DFT results

- ScZrRh2 (Fm-3m), Nb_Zr, 1/8 substitution: DFT (r2SCAN) density of states within about 0.4 eV of the Fermi level 0.771 states/eV per atom
- Cd2Zn2SSe3 (Amm2), V_Cd^0, pure-element reservoirs, 32-atom supercell: DFT (LDA) (remark: doubtful: it includes the strain energy of another functional's geometry) defect formation energy 3.46 eV
- Ti5CuSb2 (I4/mcm), Hf_Ti (6-fold site), 10% Hf substitution: DFT (PBEsol) density of states within about 0.4 eV of the Fermi level 1.158 states/eV per atom
- B20 RuSi, vanadium-on-Ru substitution, 1/16 substitution: hybrid DFT (HSE06) computed widest gap near the Fermi level 0.582 eV, computed gap between filled and empty levels 0.582 eV, net spin moment of the cell 3 μB, largest spin moment on one atom 2.035 μB; vs experiment: undoped RuSi (P213): band gap 0.31 eV (activated resistivity)